As measured, NaAsSe2 (Pc) has an optical gap of 1.87 eV (roughly, from a Tauc plot that assumes a direct gap, at room temperature, by diffuse reflectance, on a powder).
Task: estimate the PBE0 result for delta-NaAsSe$_{2}$ (lattice parameters and atomic positions from r2SCAN+rVV10).
Answer: calculated VBM–CBM gap 2.31 eV

When As4S3 (Pnma) is measured, the bulk modulus is 17 GPa (dimorphite, static compression).
Q: What does PBE+D3 give for dimorphite (tetraarsenic trisulfide) [Pnma, orthorhombic]?
A: The bulk elastic modulus is 12 GPa.